Simulation summary

Compound  Symmetry  Case  expt.  Method  Atomic volume [Å^3/atom]
PtS  P42/m  -0.75% biaxial strain in the (001) plane  unstrained PtS (P42/mmc): volume 18.36 Å³/atom (diffraction)  r2SCAN  17.1